First-principles data

Calculations on MnCr₂S₄ in C2/m, #12 (+2.4% uniaxial strain along [010]) with PW91+U yield a largest spin moment on one atom of 4.356 μB. In the lab, unstrained MnCr2S4 (Fd-3m) shows an ordered moment of 4.7 μB (powder, for Mn, 4.2 K, neutron diffraction).
With HSE06, we obtain for ThCrSe₃ in Cmcm, #63 a largest spin moment on one atom of 3.385 μB.
With PBEsol+U, we obtain for Nd₂FeO₄ in I4/mmm, #139 a largest spin moment on one atom of 2.880 μB.
With GGA-PBE, we obtain for La₂YCr₂Pb₇ in Cmmm, #65 a largest spin moment on one atom of 3.420 μB.
With PBE+U, we obtain for Na₄BaGdSi₈ in Ima2, #46 a largest spin moment on one atom of 7.040 μB.
Calculations on MnAuFeO4 in Pnma with r²SCAN yield a largest spin moment on one atom of 4.030 μB.
Calculations on Cs₂VW₃O₁₂ in Cm, #8 with r²SCAN yield a largest spin moment on one atom of 0.940 μB.
Calculations on ordered Mg₀.₅Zn₀.₅VF₅ in C2, #5 with LAK yield a largest spin moment on one atom of 1.854 μB.
With PBE+U, we obtain for GdOsGa₃ in Pm-3m, #221 a largest spin moment on one atom of 6.910 μB.
Calculations on AgCrS₂ in R3m, #160 with GGA-PBE yield a largest spin moment on one atom of 2.886 μB. Experiment gives AgCrS2 (R3m) an ordered moment of 2.66 μB (for Cr, 1.5 K, neutron powder diffraction).
With PBE+U, we obtain for MnCr2As2O10 in Fddd a largest spin moment on one atom of 4.680 μB.
With LDA+U, we obtain for Mn2OS in P21/m a largest spin moment on one atom of 4.300 μB.